At the r2SCAN level, Hf2N2Se [P63/mmc] (+0.75% biaxial strain in the (0001) plane) (remark: without LO-TO splitting) shows a highest phonon wavenumber at q = 0 (without LO–TO splitting) of 651 cm⁻¹.

According to WC, Al2GaP3 [Immm, No. 71] has an average DOS within approximately ±0.2 eV of the Fermi level of 0.429 states/eV per atom.

At the HSE06+D3(BJ) level, Sn2ZrS3Se3 [P3m1, No. 156] shows a minimum optical phonon frequency ω_min at the Γ point (imaginary modes negative) of 26.16 cm⁻¹.

According to LDA, ScLiC [F-43m, No. 216] has a C44 of 50.19 GPa, a νH of 0.254, an aggregate compressional wave velocity VP of 8.463 km s⁻¹, a transverse sound velocity vt of the polycrystalline aggregate of 4.859 km s⁻¹ and a Debye temperature ΘD from the average sound velocity of 704.9 K.

At the LDA level, In3TaS4 [I-43m] shows an effective mass of electrons of 0.57 m₀.

According to PBEsol+SOC, TiVS4 [P2/m] has an average DOS within approximately ±0.4 eV of the Fermi level of 0.553 states/eV per atom, a maximum spin magnetic moment on a single atom of 0.743 μB and a largest orbital moment magnitude on any atom of 0.014 μB.

According to r2SCAN, ZrScSi2As2 [P4mm, No. 99] (remark: without LO-TO splitting) has a highest phonon wavenumber at q = 0 (without LO–TO splitting) of 276 cm⁻¹.

According to PBEsol, Cr7Nb [I4/mmm, No. 139] has a C33 of 469.5 GPa, a C44 of 82.30 GPa, a νH of 0.317, an aggregate compressional wave velocity VP of 7.141 km s⁻¹, a transverse sound velocity vt of the polycrystalline aggregate of 3.699 km s⁻¹ and a Debye temperature ΘD from the average sound velocity of 539.0 K.

At the PBEsol level, HgCa2Ge [I4/mmm, No. 139] shows a Γ-point frequency of the computational cell's topmost phonon branch of 211.7 cm⁻¹.

According to PBEsol, SnCaSc2O6 [R3, No. 146] has a C13 of 100.0 GPa, a C33 of 216.4 GPa, a C44 of 71.07 GPa, a νH of 0.305, an aggregate compressional wave velocity VP of 7.369 km s⁻¹ and a transverse sound velocity vt of the polycrystalline aggregate of 3.900 km s⁻¹.

At the PBEsol level, KNaMg2P2 [P4mm] shows a static dielectric constant κ of 14.8.

At the vdW-DF-C09 level, Al2B3N5 [I-4m2, No. 119] (at a pressure of 2.5 GPa) shows a calculated minimum direct energy gap of 3.285 eV.

At the r2SCAN level, Ag4Nb [I4/m, No. 87] (-1% (001) biaxial strain) (remark: without LO-TO splitting) shows a highest phonon wavenumber at q = 0 (without LO–TO splitting) of 184 cm⁻¹.

According to r2SCAN, Ga3Ir3TiHf2Mg3 [Imm2, No. 44] (+2.4% (001) biaxial strain) has a maximum distance from Mg to its first-shell neighbors of 3.337 angstrom and a lattice strain perpendicular to the (001) planes of -3.315 %.

At the PBEsol level, Y2OSeF2 [R-3m, No. 166] shows a cell volume per atom of 15.2 A^3/atom.

At the r2SCAN level, SrAu2AgAl2 [C2/m] shows an average DOS within approximately ±0.4 eV of the Fermi level of 0.322 states/eV per atom.

According to LDA, CdNaRbF6 [P312, No. 149] has a cell volume per atom of 17.2 A^3/atom.

According to r2SCAN, LaMo2Sn2C [P4/mmm] has an average DOS within approximately ±0.2 eV of the Fermi level of 0.578 states/eV per atom.

According to r2SCAN, MgSr2TeO6 [C2/m, No. 12] has a cell volume per atom of 12.4 A^3/atom.

At the HSE06+D3(BJ) level, GaBr2Cl [P1, No. 1] shows an E_f of -1.15 eV atom⁻¹.

At the SCAN level, Al2Ga2La [I4/mmm, No. 139] (remark: doubtful: it includes the strain energy of another functional's geometry) shows an E_f of -0.56 eV atom⁻¹.

At the HSE06 level, SiSn [Pmma] (at 8 GPa) shows a calculated bandgap of 0.00 eV.

According to MACE-MPA-0 (machine-learned potential), Pd [R-3m, No. 166] has an energy relative to fcc of 12.15 meV per atom.

According to AM05, GaAs [P42/mnm] (+3.6% biaxial strain in the (001) plane) (remark: without LO-TO splitting) has a highest phonon wavenumber at q = 0 (without LO–TO splitting) of 261 cm⁻¹. Measurements on unstrained GaAs (F-43m) find a highest zone-centre phonon of 267.5 cm⁻¹ (zone-centre TO phonon).